Calculations on Ag (elemental silver) (under biaxial strain of -1.5% in the (001) plane) with SCC-DFTB (tight binding) yield a volume of 19 Å³ per atom. Measurements on unstrained Ag (Fm-3m) find a volume of 17.05 Å³/atom (293 K, diffraction).